Calculated properties

Formula; Symmetry; Functional; Formation energy from the elements [eV atom⁻¹]; experimental value
Lu2O5Ti; C2/c; PBE; -3.31; -
ClMoS; F-43m; r²SCAN+rVV10; -1.14; -
I2O5; Fdd2; r²SCAN+D4; -0.25; I2O5 (P21/c): formation enthalpy -158.1 kJ/mol
CdCsLiS2; P3m1; r2SCAN; -1.21; -
CdH2O2; Pmn21; r²SCAN+D3; -1.16; CdH2O2 (hexagonal, P-3m1): formation enthalpy -561 kJ/mol (298 K)
CrO; R-3m; HSE06; -1.92; -
GeLi2MgO4; P2/c; r2SCAN; -2.33; -
PbRe2O6; P4/mmm; r2SCAN; -1.57; -
AgCs2F6; Cmcm; PBEsol; -1.84; -
CeGa6Pd; P4/mmm; PBE; -0.48; -
B2H6; C2/m; optB86b-vdW; -0.02; -
Ba2Hf2KO9Sb; P-3m1; r2SCAN; -3.05; -
WMoNi2Ir2; P21/m; LDA; -0.22; -
CuLuS4Y2; P4/mmm; r2SCAN; -1.83; -
Ni3SeS; R3; PBE; -0.32; -
K3Cr(O2)4; I-42m; r²SCAN+U; -1.30; -